{"formula": "TaRu3Ge2", "case": "(101)-oriented slab, slab thickness of about 11 Å, indexed in the ordered cell, Ru atoms nearest the surface replaced with Pt", "xc": "optB88-vdW", "DOS within ~0.2 eV of EF [states/eV per atom]": 0.501}
{"formula": "PbBi2Po4", "sg": "R-3m", "case": "sheet, 2 layers", "xc": "DFT-HSE06", "theoretical Eg^dir [eV]": 0.558}
{"formula": "BaSrRhGe", "sg": "R3m", "case": "(11-20) surface, 4.3 Å film", "xc": "DFT-r2SCAN", "remark": "doubtful", "DOS within ~0.2 eV of EF [states/eV per atom]": 0.790}
{"formula": "α-triphosphorus pentanitride", "sg": "C2/c, monoclinic", "xc": "BLYP", "theoretical largest gap near EF [eV]": 3.771, "theoretical gap between the highest occupied and lowest unoccupied levels [eV]": 3.771, "measured": "P3N5 (amorphous): optical gap 5.1 eV (film, approximate value)"}
{"formula": "In6N3PAs2", "sg": "P3m1", "xc": "v2-sregTM", "DOS within ~0.4 eV of EF [states/eV per atom]": 0.127}
{"formula": "Ta2CrS6", "sg": "C2/m, monoclinic", "xc": "DFT-r2SCAN", "remark": "doubtful: it includes the strain energy of another functional's geometry", "formation energy per atom [eV atom⁻¹]": -1.13}
{"formula": "MnSe", "sg": "P63mc", "xc": "DFT-PBEsol", "remark": "not the ground state", "theoretical energy band gap [eV]": 0.00, "measured": "MnSe (P63mc): band gap 3.5 eV (nanostructure, optical gap)"}
{"formula": "BaGaAlTe4", "sg": "P4/nbm, tetragonal", "xc": "DFT-PBEsol", "harmonic average of the effective mass of holes over crystal directions [m_0]": 0.287, "GH [GPa]": 14.08, "VRH Young's modulus [GPa]": 35.53, "C11 [GPa]": 38.52, "C12 [GPa]": 15.76}
{"formula": "orthorhombic calcium titanium oxide", "case": "titanium-site molybdenum, Mo doping level: 25%", "xc": "DFT-r2SCAN", "a-axis lattice constant [angstrom]": 5.479, "b [angstrom]": 7.666, "unit-cell edge length c [angstrom]": 5.384, "average distance from the dopant site to its 6 nearest neighbors [angstrom]": 1.969, "volume change per atom [%]": 1.477}
{"formula": "HfIn2", "case": "(010)-oriented slab, thickness of about 14 Å, with substitution of the outermost In by Sn", "xc": "WC", "theoretical energy band gap [eV]": 0.00}
{"formula": "Nb5Mn4Ru", "sg": "P4/mmm", "xc": "DFT-r2SCAN", "formation energy per atom [eV atom⁻¹]": -0.06}
{"formula": "In2B2Sb3As", "sg": "Cm, monoclinic", "xc": "r2SCAN+rVV10", "a-axis lattice constant [angstrom]": 6.953, "b [angstrom]": 4.018, "unit-cell edge length c [angstrom]": 13.90, "density ρ [g/cc]": 5.911, "average nearest-neighbor distance [angstrom]": 2.362, "average bond length from In to its 4 closest atoms [angstrom]": 2.682}